DFT results

PBEsol gives CuSn₂ (space group Fm3̄m) a formation energy per atom of 0.01 eV per atom.
r2SCAN gives K₂BaTa₂O₇ (space group I4/mmm) a formation energy per atom of -2.99 eV per atom.
LDA predicts that TaTe2 (space group P63/mmc) has a cell volume per atom of 25.4 Å³ per atom. In experiments on TaTe2 (C2/m), the volume is 26.32 Å³/atom (diffraction).
r²SCAN+rVV10 gives chlorine at an interstitial site in InSnSb (space group P3m1) a volume change on inserting one Cl atom of 38.9 Å³ and a change in total cell magnetisation on addition of one chlorine atom of 0.00 μ_B.